Compound; Space group; Case; Method; Remark; Result; lab value
Re13FeB6; P3m1, trigonal; -; PBE; -; magnetic moment per atom 0.05 μB per atom; -
TlPbI3; Cmcm, orthorhombic; +4.5% shear strain between [001] and [100]; PBE; -; "mean distance to the closest neighbouring atom 3.306 angstrom; minimum first-shell distance around I 3.255 angstrom; distance from I to its farthest first-shell neighbor 3.488 angstrom"; -
YNbO4; P-4m2; -; SCAN; -; reciprocal of the direction-averaged inverse hole effective mass 1.387 m₀; -
Mg2ZnO3; P-3m1, trigonal; -; r²SCAN; -; volume per atom 9.4 Å^3/atom; -
SnZrO3; Pm-3m, cubic; -; LDA; -; "C44 57.20 GPa; Poisson's ratio (Voigt–Reuss–Hill average) 0.307; aggregate compressional wave velocity VP 6.806 km s⁻¹; isotropic aggregate VS 3.591 km s⁻¹; θD from elastic constants 498.4 K"; -
ordered Mg0.5Zn0.5F2; Cmmm, orthorhombic; -; PBEsol; doubtful; reciprocal of the direction-averaged inverse hole effective mass 2.083 m₀; -
TiSiC2; R3m, rhombohedral; -2% uniaxial strain along [0001]; PBE; -; avg. transverse strain εT 0.455 %; -
14H-SiC; P3m1, trigonal; +1.6% uniaxial strain along [1-100]; HSE06@PBE; -; computed Eg 2.63 eV; SiC (4H, P63mc): band gap = 3.28 eV (p-type)
ordered CuS0.8Se0.2; R3m, rhombohedral; -; PET-OMat-S (machine-learned potential); -; "GH 13.30 GPa; Young's modulus (Voigt–Reuss–Hill average) 37.82 GPa; C11 93.60 GPa; C12 73.34 GPa; C13 69.08 GPa; C33 122.7 GPa"; -
SnAs2S2Te2; I-4m2; -; PBE; doubtful; electronic DOS in a window of about ±0.2 eV centered on the Fermi energy 0.604 states/eV per atom; -
MnTe; Fm-3m, cubic; at 3 GPa; PBE; -; "electronic DOS in a window of about ±0.2 eV centered on the Fermi energy 0.678 states/eV per atom; mean Fermi velocity ⟨vF⟩ 5.380 10⁵ m/s; electron spin polarization in an energy window around EF -27.04 %; largest atomic spin magnetic moment 4.102 μ_B; relative enthalpy ΔH (vs. zincblende) -126.2 meV per atom"; MnTe (NiAs type, P63/mmc) at ambient pressure: ordered moment = 5 μB (for Mn)
rhombohedral KNbO3; R3m, rhombohedral; -; PET-OMAD-S (machine-learned potential); -; "GH 42.99 GPa; Young's modulus (Voigt–Reuss–Hill average) 115.5 GPa; C11 221.2 GPa; C12 89.92 GPa; C13 65.89 GPa; C33 223.6 GPa"; -
HfGe3O8; Cmmm, orthorhombic; -2.4% biaxial strain in the (001) plane; r²SCAN; -; volume per atom 9.8 Å^3/atom; -
BN; P-6m2, hexagonal; -; r2SCAN+rVV10; -; computed Eg 4.89 eV; optical gap = 6.04 eV (deep-UV cryogenic micro-photoluminescence of the exciton)
Y2O3; R-3c, rhombohedral; -; RPBE; -; volume per atom 15.0 Å^3/atom; Y2O3 (Ia-3): volume = 14.87 Å³/atom (diffraction)
AgSb2AlSe5; P3m1, trigonal; -; r2SCAN+rVV10; -; volume per atom 23.6 Å^3/atom; -